Computed values

Q: What does GFN1-xTB (tight binding) give for zinc-blende AlAs (F-43m)?
A: The volume per atom is 21.7 Å³/atom.
In the lab, AlAs (F-43m) shows a volume of 22.67 Å³/atom (diffraction).

Task: estimate the r2SCAN+SOC result for an atomically thin sheet of GeSnSSe<sub>3</sub> (remark: doubtful).
Answer: E<sub>vac</sub> − E<sub>CBM</sub> 5.71 eV